{"compound": "VNO", "space_group": "I4_1md", "method": "PBEsol", "remark": "without LO-TO splitting", "highest zone-center phonon frequency [cm-1]": 836}
{"compound": "barium silver gold fluoride (BaAgAuF6)", "space_group": "C2", "method": "SevenNet-0 (machine-learned potential)", "volume [Å³/atom]": 18.4}
{"compound": "yttrium aluminum carbide (Y2AlC)", "space_group": "R-3m", "method": "rMS-RPBEl", "density of states within about 0.2 eV of the Fermi level [states/eV per atom]": 0.634, "mean Fermi velocity [10⁵ m/s]": 3.288}
{"compound": "rhombohedral vanadium(III) oxide", "measured": "volume = 9.91 Å³/atom (diffraction)", "method": "HSE06", "remark": "doubtful: it relaxed to a cell whose proportions differ from the given one's by over 8%", "volume [Å³/atom]": 10.1}
{"compound": "Ti-Mo compound TiMo3", "space_group": "Fm-3m", "method": "r²SCAN+D3(BJ)-ATM", "volume [Å³/atom]": 15.4}
{"compound": "CuSiAsO", "space_group": "R3m", "method": "r²SCAN", "density [g/cm³]": 4.725, "mean distance to the nearest neighbour [Å]": 1.938, "lattice constant a [Å]": 3.611, "lattice constant c [Å]": 17.05, "mean distance from the O site to its 4 nearest neighbours [Å]": 2.050}
{"compound": "rubidium dibromoiodide (RbIBr2)", "space_group": "P6_3/mmc", "method": "SevenNet-l3i5 (machine-learned potential)", "volume [Å³/atom]": 55.5}
{"compound": "double perovskite Ba2MgTeO6", "method": "HSE06+BSE", "refractive index at 589 nm with excitons": 2.006}
{"compound": "Ti-Ta-Mo compound TiTaMo4", "space_group": "Cmmm", "method": "EAM (force field)", "bulk modulus [GPa]": 221}
{"compound": "molybdenum iridium silicide (Mo2IrSi3)", "space_group": "P4/mmm", "system": "(110) biaxial strain, ε = +1%", "method": "HSE03", "density of states within about 0.2 eV of the Fermi level [states/eV per atom]": 0.542, "energy relative to the unstrained cell [meV/atom]": 2.445, "mean in-plane stress, positive in tension [GPa]": 2.795}
{"compound": "Cr-Ni-Pd compound Cr8NiPd", "space_group": "Cmmm", "method": "PBEsol", "remark": "doubtful", "formation energy [eV/atom]": 0.08}
{"compound": "SbN9", "space_group": "R-3", "system": "P = 8 GPa", "method": "PET-OMat-S+D3(BJ) (machine-learned potential)", "lowest optical phonon at the zone centre (negative if imaginary) [cm⁻¹]": 55.10}
{"compound": "CdHg3SSeTe2", "space_group": "Cm", "method": "PET-MAD-S 1.6 (machine-learned potential)", "lowest optical phonon at the zone centre (negative if imaginary) [cm⁻¹]": 22.19}
{"compound": "Zn5S2Se2Te", "space_group": "R3m", "system": "-1.5% biaxial strain in the (10-10) plane", "method": "Stillinger-Weber (force field)", "lowest optical phonon at the zone centre (negative if imaginary) [cm⁻¹]": 46.48}
{"compound": "iridium platinum silicide (IrPt3Si8)", "space_group": "Pm-3m", "method": "MS-B86bl", "volume [Å³/atom]": 15.7}
{"compound": "Ca3SbBr3", "space_group": "Pm-3m", "method": "r²SCAN", "volume [Å³/atom]": 32.6}
{"compound": "ZnSiPSb", "space_group": "Cc", "system": "(001) biaxial strain, ε = +1.5%", "method": "PBEsol", "remark": "doubtful", "static dielectric constant": 16.0}
{"compound": "strontium tin nitride (SrSnN2)", "space_group": "I-42d", "system": "in the unit cell of CaSnN2", "method": "r²SCAN", "lowest optical phonon at the zone centre (negative if imaginary) [cm⁻¹]": 131.9}
{"compound": "yttrium carbide (Y3C2)", "space_group": "P-3m1", "method": "PBEsol", "resistivity from phonons at 300 K (in the basal plane) [μΩ cm]": 33.85, "resistivity from phonons at 300 K (along c) [μΩ cm]": 212.3, "electron-phonon coupling constant λ": 0.226, "electrons' mean free path at 300 K [nm]": 7.222}
{"compound": "Ca3GeO", "space_group": "Imma", "method": "rev-vdW-DF2", "remark": "doubtful: it includes the strain energy of another functional's geometry", "formation energy [eV/atom]": -1.72}
{"compound": "Ca2SeS2", "space_group": "C2/m", "method": "r²SCAN", "density [g/cm³]": 3.101, "mean distance to the nearest neighbour [Å]": 2.658, "lattice constant a [Å]": 7.534, "lattice constant b [Å]": 5.475, "lattice constant c [Å]": 5.871, "β of the conventional cell [°]": 99.13}
{"compound": "Cd3SeC3", "space_group": "P-6m2", "method": "r²SCAN", "formation energy [eV/atom]": 0.67}
{"compound": "Sr2Sb2O2S3", "space_group": "C2/m", "system": "(001) biaxial strain, ε = -1.2%", "method": "r²SCAN+rVV10", "volume [Å³/atom]": 21.2}
{"compound": "La-Ag-Al compound La2AgAl7", "space_group": "P4mm", "method": "PET-OMAD-S (machine-learned potential)", "lowest optical phonon at the zone centre (negative if imaginary) [cm⁻¹]": 58.45}
{"compound": "Mg-Pd-Ni compound Mg2PdNi", "space_group": "P4/mmm", "method": "HISS", "remark": "without LO-TO splitting", "highest zone-center phonon frequency [cm-1]": 322}
{"compound": "vanadium diselenide (VSe2)", "space_group": "P6_3mc", "method": "BEEF-vdW", "density of states within about 0.2 eV of the Fermi level [states/eV per atom]": 0.483, "spin polarisation near the Fermi level [%]": 2.66, "largest spin moment on one atom [μB]": 0.894}
{"compound": "RhTeS2", "space_group": "C2/m", "system": "(001) biaxial strain, ε = +1.6%", "method": "PBEsol", "lowest optical phonon at the zone centre (negative if imaginary) [cm⁻¹]": 60.45}
{"compound": "titanium tantalum silicide (Ti3Ta3Si4)", "space_group": "Amm2", "method": "PET-OMAD-S (machine-learned potential)", "volume [Å³/atom]": 15.1}
{"compound": "ordered CdSe0.6Te0.4", "space_group": "Imm2", "system": "(010) biaxial strain, ε = +0.8%", "method": "PET-OMAD-S+D3(BJ) (machine-learned potential)", "lowest optical phonon at the zone centre (negative if imaginary) [cm⁻¹]": 26.53}
{"compound": "magnesium palladium arsenide (MgPd5As)", "space_group": "P4/mmm", "method": "AM05", "lowest optical phonon at the zone centre (negative if imaginary) [cm⁻¹]": 91.63}
{"compound": "Na2HgSiS3Se", "space_group": "Cm", "method": "HSE06", "volume [Å³/atom]": 23.7}
{"compound": "indium gallium aluminum antimonide (InGaAl2Sb4)", "space_group": "P-4m2", "system": "P = 2 GPa", "method": "r²SCAN", "remark": "without LO-TO splitting", "highest zone-center phonon frequency [cm-1]": 341}